ordered W0.5Mo0.5B2 (#164), ordered P-3m1 structure with 14% unlike-atom pairs by PBEsol -> V/N 9.1 A^3/atom
Ge2SiZr (#38) by PBE -> V/N 21.0 A^3/atom
GePt6Si2 (#157) by PBEsol -> V/N 14.8 A^3/atom
CoB (cobalt boride) (#62) by r2SCAN -> V/N 7.6 A^3/atom; vs experiment: volume = 7.86 Å³/atom (diffraction)
CsCuBr3 (cesium copper bromide) (#20), (010)-plane biaxial strain: -1% by r2SCAN -> V/N 30.9 A^3/atom; vs experiment: unstrained CsCuBr3 (C2221): volume = 30.98 Å³/atom (diffraction)
anatase-type O2Zr by PBEsol -> V/N 14.1 A^3/atom; vs experiment: O2Zr (P21/c): volume = 11.72 Å³/atom (diffraction)
AgSe2NbO7 (Cmcm) by PBE+D3(BJ) -> V/N 14.1 A^3/atom; vs experiment: volume = 14.10 Å³/atom (293 K, diffraction)
W-Mo compound WMo2 (#69) by PBE -> V/N 15.9 A^3/atom